LaAgCdP2 (space group P3m1, no. 156), neutral vacancy on the Cd sublattice, 45-atom cell, from the pure elements / DFT-PBEsol / formation energy 2.0 eV
wurtzite indium arsenide, Ru substitutional on In, 5.56% Ru / DFT-r2SCAN / unit-cell parameter a 4.297 Å / unit-cell parameter c 7.049 Å / average distance from the dopant site to its 4 nearest neighbors 2.385 Å / per-atom volume change ΔV/V0 -1.085 %
manganese disulfide (space group R-3m, no. 166) / rVV10 / unit-cell parameter a 3.358 Å / unit-cell parameter c 18.25 Å / crystallographic density Dx 3.327 g/cm³ / mean nearest-neighbor separation 2.353 Å / mean interlayer d-spacing 6.085 Å [measured: MnS2 (hauerite, Pa-3): density = 3.46 g/cm³ (specific gravity)]
NpPd5Al2 (space group Fmmm, no. 69) / DFT-PBEsol / unit-cell parameter a 5.826 Å / cell length b 5.828 Å / unit-cell parameter c 14.73 Å
double perovskite Sr2InSbO6 / DFT-HSE06 / theoretical largest energy gap near the Fermi level 3.627 eV / theoretical occupied-unoccupied gap 3.627 eV [measured: optical gap = 4.0 eV (roughly, leaving aside a weak absorption at lower energies, at room temperature, by diffuse reflectance, on a powder)]
Y3Ag3Si2Ge (space group P-62m) / MACE-MPA-0 (machine-learned potential) / arithmetic mean of the Voigt and Reuss shear moduli 53.86 GPa / VRH-averaged elastic modulus E 133.8 GPa / elastic stiffness coefficient c11 146.6 GPa / elastic stiffness coefficient c12 42.24 GPa / elastic stiffness coefficient c13 63.26 GPa / elastic stiffness coefficient c33 151.4 GPa
CaPdCuGa (11-20) (space group R3m, no. 160), 17.1 Å film / DFT (LDA) / vacuum work function 4.1 eV
SrPdSb (space group P6_3/mmc, no. 194), Sn substitutional on Sb, 1 in 8 / DFT-HSE06 / density of states within about 0.4 eV of the Fermi energy 0.461 states/eV per atom
cobalt(II) selenide, S substitutional on Se in a sheet, 1 in 18 / DFT (LDA) / vacuum work function 4.5 eV
RhNi3Ge4 (space group Pm, no. 6), neutral vacancy on the Rh sublattice, 32-atom cell, from the pure elements / rev-vdW-DF2 (remark: doubtful: it includes the strain energy of another functional's geometry) / formation energy 1.5 eV
ZrNi2P2 (space group I4/mmm, no. 139) / DFT-r2SCAN / unit-cell parameter a 3.693 Å / unit-cell parameter c 9.434 Å
Mg3ZrPt2 (110) (space group Pmc2_1, no. 26), 7.4 Å film / DFT-r2SCAN / mean nearest-neighbor separation 2.624 Å / distance between the top and bottom atomic planes of the slab 6.742 Å / minimum nearest-neighbour distance 2.528 Å
Ti4Pt4GeSi3 (space group I-42m, no. 121), As substitutional on Si (site 2 of 2), 1 in 6 / DFT-r2SCAN / substitution energy 1.1 eV
ScNi2Si (space group P63/mmc), neutral Ni vacancy, 32-atom cell / BEEF-vdW / density of states within about 0.4 eV of the Fermi energy 0.572 states/eV per atom
zirconia (space group C2/m, no. 12) / SevenNet-l3i5 (machine-learned potential) / ΔHf -3.3 eV/atom [measured: ZrO2 (phase not stated): formation enthalpy = -1100 kJ/mol (298 K)]
CdAl4As4Se (11-20) (space group R3m, no. 160), 8.1 Å film / DFT-HSE06 / electron affinity χ 3.9 eV
LaRhNiGa2 (100) (space group P4/nmm, no. 129), 6.4 Å film / HISS (remark: doubtful: it includes the strain energy of another functional's geometry) / surface energy per unit area 1.4 J m⁻²
NbRu2Al (space group Fm-3m, no. 225), Ag substitutional on Al, 12.5% Ag / DFT-HSE06 / density of states within about 0.4 eV of the Fermi energy 0.274 states/eV per atom
Mg3La4 (space group P2/m, no. 10), neutral vacancy on the La sublattice (14-fold site), 28-atom cell / DFT-HSE06 / density of states within about 0.4 eV of the Fermi energy 1.007 states/eV per atom
YTi2Co3 (110) (space group P4/mmm, no. 123), 8.4 Å film / DFT-r2SCAN / surface energy per unit area 1.7 J m⁻²
TaMnPd6 (space group P4/mmm, no. 123), Ti substitutional on Ta, 1 in 4 / DFT-PBEsol / density of states within about 0.4 eV of the Fermi energy 0.530 states/eV per atom / spin polarization near EF 21.73 % / cell spin magnetic moment 17.71 μB / largest single-site spin moment (m_max) 4.026 μB
cinnabar (mercury sulfide), vanadium substitutional on Hg, 1 in 12 / DFT-PBEsol / cell spin magnetic moment 2.999 μB / largest single-site spin moment (m_max) 2.941 μB
ZrHf2Ta2Co (space group I-4m2) / DFT-PBEsol / magnetic moment per atom 0.0 μ_B/atom
HfZrSSe3, neutral Zr vacancy in a sheet, 48-atom cell / vdW-DF-C09 / valence band maximum below the vacuum level 6.1 eV
Sc4TiIn5 (space group P4/mmm), (101) surface, 9.3 Å film / DFT-PBEsol / vacuum work function 3.6 eV
Mg4CuGa (001) (space group C2/c, no. 15), 9.5 Å film / SG4 / vacuum work function 3.6 eV
Zr2InC (space group R-3m, no. 166), Mg substitutional on In, 1 in 7 / DFT-r2SCAN / unit-cell parameter a 3.355 Å / unit-cell parameter c 22.66 Å / average distance from the dopant site to its 12 nearest neighbors 3.265 Å / per-atom volume change ΔV/V0 0.190 %
Sr2RuCo3Ge4 (space group C222, no. 21), Al substitutional on Ge (next to 4 Co), 1 in 12 / DFT-HSE06 / density of states within about 0.4 eV of the Fermi energy 0.312 states/eV per atom
CoCuSn6 (space group R-3), (10-10) surface, 7.0 Å film / DFT-r2SCAN / density of states within about 0.2 eV of the Fermi energy 0.451 states/eV per atom
Ti6In2N (space group P-3m1, no. 164) / DFT (LDA) (remark: doubtful: it includes the strain energy of another functional's geometry) / ΔHf -0.7 eV/atom
MgZrNi2 (010) (space group Amm2, no. 38), 10.1 Å film / r²SCAN+rVV10 / vacuum work function 3.8 eV
W4PtCuAl10 (space group I4/mmm, no. 139), Fe substitutional on Al (next to 8 Al and 4 W), 5% Fe / DFT-r2SCAN / unit-cell parameter a 5.367 Å / unit-cell parameter c 16.37 Å / average distance from the dopant site to its 12 nearest neighbors 2.775 Å / per-atom volume change ΔV/V0 -0.423 %